With mTASK, we obtain for the trigonal SiSn(10-10) surface (No. 164) (H-terminated 14.7 Å slab) a calculated minimum vertical band gap of 1.429 eV.

When bulk Bi2Ti2O7 (Fd-3m) is measured, the band gap is 3.0 eV. With HSE06, we obtain for the monoclinic Bi₂Ti₂O₇(110) surface (No. 12) (slab thickness = 11.2 Å) a calculated minimum vertical band gap of 3.796 eV.

Calculations on the tetragonal Mg₃SnSe₄(100) surface (No. 121) (slab thickness = 15.4 Å) with r2SCAN+D3(BJ) (remark: doubtful: the gap is so narrow that the bands may be crossed or inverted) yield a calculated minimum vertical band gap of 0.092 eV.

With PBEsol, we obtain for the monoclinic SrCuBiSe₃(010) surface (No. 11) (slab thickness = 8.2 Å) a calculated minimum vertical band gap of 1.141 eV.

With HLE16, we obtain for monoclinic Pb₂STe (No. 12) a calculated minimum vertical band gap of 1.586 eV.

Calculations on a 2D sheet of hexagonal Ga₂TeS (No. 186) (2-layer slab) with GW (G₀W₀@r2SCAN) yield a calculated minimum vertical band gap of 1.768 eV.

With HSE06, we obtain for the (100) surface of BaInP (Pnma) (3.8 Å film) a calculated minimum vertical band gap of 0.933 eV.

With r²SCAN, we obtain for the (100) surface of Hg2Zn3S5 (Imm2) (3.9 Å film) a calculated minimum vertical band gap of 2.336 eV.

With HSE06, we obtain for monoclinic ScCuSSe (No. 12) a calculated minimum vertical band gap of 1.843 eV.

Calculations on the rhombohedral CsYbS₂(11-20) surface (No. 166) (slab thickness = 4.0 Å) with HSE06 (remark: 4f levels left out) yield a calculated minimum vertical band gap of 3.898 eV.

Calculations on the rhombohedral Cd₃Hg₂S₂Te₃(11-20) surface (No. 160) (slab thickness = 6.6 Å) with HSE06 yield a calculated minimum vertical band gap of 1.867 eV.

With r²SCAN, we obtain for the monoclinic In₃P₂As(010) surface (No. 9) (slab thickness = 6.3 Å) a calculated minimum vertical band gap of 1.246 eV.

With HSE06+D3(BJ), we obtain for monoclinic ZrTi₂SnSe₈ (No. 10) a calculated minimum vertical band gap of 0.469 eV.

When GeP (C2/m) is measured, the band gap is 0.9 eV. With HSE06+D3(BJ), we obtain for rhombohedral GeP (No. 160) (remark: doubtful) a calculated minimum vertical band gap of 1.715 eV.

With HISS+SOC, we obtain for NaSrAs (F-43m) a calculated minimum vertical band gap of 2.326 eV.

Calculations on MgAu2F8 (C2/m) with HISS+SOC yield a calculated minimum vertical band gap of 4.941 eV.

Experiment gives bulk Li2IrO3 (C2/m) a band gap of 0.34 eV (optical conductivity onset). With HSE06, we obtain for the (010) surface of alpha-Li2IrO3 (C2/m) (8.4 Å film) a calculated minimum vertical band gap of 1.242 eV.

With HISS, we obtain for AgGaOS (P21/c) a calculated minimum vertical band gap of 2.381 eV.

Calculations on the cubic PtS₂(001) surface (No. 227) (slab thickness = 7.5 Å) with HISS+SOC yield a calculated minimum vertical band gap of 1.036 eV.

With r²SCAN, we obtain for the tetragonal Rb₄SSe(101) surface (No. 123) (slab thickness = 13.5 Å) a calculated minimum vertical band gap of 2.215 eV.

Calculations on a 2D sheet of monoclinic AgNCO (No. 11) (layer count 1) with HISS yield a calculated minimum vertical band gap of 5.176 eV and a mh* (harmonic average over directions) of 0.952 mₑ.

As measured, Al0.2Ga0.8Sb (alloy, F-43m) has a band gap of 0.94 eV (300 K, cast ingot, p-type 8.6e17 to 2.8e18 cm-3, optical). Calculations on the tetragonal Ga₄AlSb₅(100) surface (No. 119) (slab thickness = 4.3 Å) with LDA yield a calculated minimum vertical band gap of 0.941 eV.

In experiments on MgWO4 (P2/c), the optical gap is 4.17 eV (at an unstated temperature, by ultraviolet–visible spectroscopy, on a sample made by solid-state reaction). With PBEsol, we obtain for the wolframite-type MgWO₄(001) surface (No. 13) (slab thickness = 4.9 Å) a calculated minimum vertical band gap of 4.422 eV.

With HSE06, we obtain for the trigonal BaAlSnH(11-20) surface (No. 156) (slab thickness = 6.9 Å) a calculated minimum vertical band gap of 0.842 eV.

With HSE06, we obtain for the (010) surface of Cd5S2SeTe2 (Cm) (6.5 Å film) a calculated minimum vertical band gap of 2.345 eV.

Calculations on the tetragonal Hg₂ZnSTe₂(100) surface (No. 119) (slab thickness = 8.7 Å) with r²SCAN yield a calculated minimum vertical band gap of 0.863 eV.

As measured, BiSeBr (Pnma) has a smallest direct gap of 1.54 eV (film, room-temperature photoluminescence peak). With r2SCAN+D3(BJ), we obtain for hexagonal BiSeBr (No. 186) a calculated minimum vertical band gap of 1.632 eV.

Calculations on the orthorhombic Si₂GeSn(100) surface (No. 42) (H-terminated 12.1 Å slab) with HSE06 yield a calculated minimum vertical band gap of 1.552 eV.

Calculations on a 2D sheet of monoclinic BiSb₃Se₄Te₂ (No. 8) (layer count 1) with PBEsol+D3(BJ) yield a calculated minimum vertical band gap of 1.051 eV.

With rMS-RPBEl, we obtain for the orthorhombic Cs₂SnBrI₃(100) surface (No. 71) (slab thickness = 14.4 Å) a calculated minimum vertical band gap of 1.341 eV.

With rVV10, we obtain for a 2D sheet of monoclinic In₈TeS₂Se₅ (No. 6) (layer count 1) a calculated minimum vertical band gap of 1.230 eV.

In experiments on bulk LaTaN2O (alloy, Imma), the band gap is 2.0 eV (optical measurement). With HSE06, we obtain for the (010) surface of LaTaN2O (Pbcm) (11.2 Å film) a calculated minimum vertical band gap of 2.720 eV.